{"compound": "nordenskiöldine (CaB₂SnO₆)", "method": "DFT-r2SCAN", "cell volume per atom [Å3/atom]": 11.0, "experiment": "volume = 10.96 Å³/atom (diffraction)"}
{"compound": "TaRb₃Se₂Po₂", "space_group": "#42", "method": "DFT-r2SCAN", "cell volume per atom [Å3/atom]": 42.0}
{"compound": "Pb₂HgSr₄", "space_group": "#166", "method": "PET-MAD-S 1.6 (machine-learned potential)", "formation enthalpy [eV atom⁻¹]": -0.71}
{"compound": "CrI₃", "space_group": "#162", "system": "v_I⁰, 24-atom cell, Cr-rich", "method": "r2SCAN+D3(BJ)", "ΔE_f [eV]": 0.81}
{"compound": "TiRuAl5", "space_group": "P4/mmm", "method": "r2SCAN+rVV10", "density of states within about 0.4 eV of the Fermi energy [states/eV per atom]": 0.398}
{"compound": "CuBC4N4", "space_group": "P-43m", "system": "In substituting for B, 1 in 4", "method": "GW (G0W0@HSE06)", "calculated widest band gap in the vicinity of the Fermi level [eV]": 5.635, "calculated occupied-unoccupied gap [eV]": 5.635}
{"compound": "TiVMoCo", "space_group": "P4mm", "system": "(110) surface, 6.4 Å film", "method": "DFT-PBEsol", "surface energy per unit area [J/m^2]": 2.58}
{"compound": "Cu₄Ge", "space_group": "#87", "method": "PET-OMAD-S (machine-learned potential)", "cell volume per atom [Å3/atom]": 12.0}